{"formula": "CuAs2O4", "sg": "P42/mbc", "xc": "GGA-PBEsol", "cell volume per atom [A^3/atom]": 14.8, "observed": "volume 14.69 Å³/atom (diffraction)"}
{"formula": "C49 HfGe2", "case": "-1% (001) biaxial strain", "xc": "r2SCAN meta-GGA", "cell volume per atom [A^3/atom]": 17.5, "observed": "unstrained HfGe2 (Cmcm): volume 18.03 Å³/atom (diffraction)"}
{"formula": "SrBaTi2O6", "sg": "Fm-3m", "xc": "rigid-ion Morse (force field)", "cell volume per atom [A^3/atom]": 12.5}
{"formula": "AlMoN2", "sg": "R-3m", "xc": "PET-OMAD-S (machine-learned potential)", "cell volume per atom [A^3/atom]": 9.0}
{"formula": "cubic Na3Bi", "xc": "GGA-PBEsol", "cell volume per atom [A^3/atom]": 27.6}
{"formula": "InGaSe2", "sg": "P3m1", "case": "[11-20] axis strained uniaxially by -3%", "xc": "rev-vdW-DF2", "cell volume per atom [A^3/atom]": 26.8}
{"formula": "RhCu3", "sg": "Cmme", "xc": "PET-OMat-S (machine-learned potential)", "cell volume per atom [A^3/atom]": 12.7}
{"formula": "cubic SrTiO3", "sg": "Pm-3m", "xc": "optB88-vdW", "cell volume per atom [A^3/atom]": 12.2, "observed": "volume 11.85 Å³/atom (diffraction)"}
{"formula": "TmFe4As2", "sg": "P42/mnm", "xc": "GGA-PBE", "cell volume per atom [A^3/atom]": 14.2}
{"formula": "PbMgS2", "sg": "P3m1", "xc": "MACE-MPA-0 (machine-learned potential)", "cell volume per atom [A^3/atom]": 29.1}
{"formula": "B3 AlSb", "case": "+3% (111) biaxial strain", "xc": "GGA-PBE", "cell volume per atom [A^3/atom]": 31.8, "observed": "unstrained AlSb (F-43m): volume 28.86 Å³/atom (diffraction)"}
{"formula": "KBiO2", "sg": "R-3m", "xc": "MACE-MPA-0 (machine-learned potential)", "cell volume per atom [A^3/atom]": 18.2, "observed": "KBiO2 (C2/c): volume 18.92 Å³/atom (diffraction)"}
{"formula": "InGaN2", "sg": "P63mc", "case": "at 2 GPa", "xc": "GGA-PBEsol", "cell volume per atom [A^3/atom]": 12.4}
{"formula": "Ni3Cu4", "sg": "I4/mmm", "xc": "MACE-MPA-0 (machine-learned potential)", "cell volume per atom [A^3/atom]": 11.5}
{"formula": "Hf3CN2", "sg": "P-3m1", "case": "[0001] axis strained uniaxially by +2%", "xc": "DFT-LDA", "cell volume per atom [A^3/atom]": 11.5}
{"formula": "HfTiGe2", "sg": "R-3m", "xc": "GGA-PBEsol", "cell volume per atom [A^3/atom]": 18.1}
{"formula": "WSbI", "sg": "P-6m2", "xc": "rev-vdW-DF2", "cell volume per atom [A^3/atom]": 24.1}
{"formula": "Zr2Nb2MoC5", "sg": "R-3m", "case": "-1.5% (11-20) biaxial strain", "xc": "GGA-PBE", "cell volume per atom [A^3/atom]": 11.5}
{"formula": "K4ClBr3", "sg": "Cmmm", "xc": "PET-MAD-S 1.6 (machine-learned potential)", "cell volume per atom [A^3/atom]": 30.4}
{"formula": "ScN", "sg": "P-6m2", "xc": "LAK", "cell volume per atom [A^3/atom]": 12.0, "observed": "ScN (Fm-3m): volume 10.94 Å³/atom (diffraction)"}
{"formula": "CsLiPb2Cl6", "sg": "P4/mmm", "case": "at 1.5 GPa", "xc": "GGA-PBE", "cell volume per atom [A^3/atom]": 34.6}
{"formula": "cubic LaAlO3", "case": "+1% (001) biaxial strain", "xc": "PBE+D3(BJ)", "cell volume per atom [A^3/atom]": 11.1, "observed": "unstrained LaAlO3 (Pm-3m): volume 11.08 Å³/atom (diffraction)"}
{"formula": "hexagonal CdTe", "sg": "P63mc", "case": "[1-100] axis strained uniaxially by -0.5%", "xc": "DFT-LDA", "cell volume per atom [A^3/atom]": 33.5, "observed": "unstrained CdTe (F-43m): volume 34.01 Å³/atom (diffraction)"}
{"formula": "CuGaW2O8", "sg": "C2/c", "case": "+1% (100) biaxial strain", "xc": "GGA-PBEsol", "cell volume per atom [A^3/atom]": 10.8}
{"formula": "Ga2InB3Sb6", "sg": "R3", "case": "at 3 GPa", "xc": "r²SCAN+rVV10", "cell volume per atom [A^3/atom]": 22.1}
{"formula": "Ge2Sb2SeTe4", "sg": "Cm", "xc": "r2SCAN meta-GGA", "cell volume per atom [A^3/atom]": 31.2}
{"formula": "Ti3InN", "sg": "Pm-3m", "case": "[110] axis strained uniaxially by +1.5%", "xc": "SevenNet-0+D3(BJ) (machine-learned potential)", "cell volume per atom [A^3/atom]": 14.4}
{"formula": "TiSiC2", "sg": "P63mc", "xc": "SevenNet-0 (machine-learned potential)", "cell volume per atom [A^3/atom]": 11.8}
{"formula": "Fe3Co2Ni", "sg": "P-3m1", "xc": "DFT-LDA", "cell volume per atom [A^3/atom]": 10.6}
{"formula": "In2Ga3AsN4", "sg": "P1", "xc": "PET-MAD-S 1.6 (machine-learned potential)", "cell volume per atom [A^3/atom]": 14.8}
{"formula": "CdCo3O4", "sg": "Pm", "xc": "PET-OMat-S (machine-learned potential)", "remark": "not the ground state", "cell volume per atom [A^3/atom]": 13.4}
{"formula": "SnPtS4", "sg": "P-3m1", "case": "+1.5% (0001) biaxial strain", "xc": "PBE+D3(BJ)", "cell volume per atom [A^3/atom]": 20.2}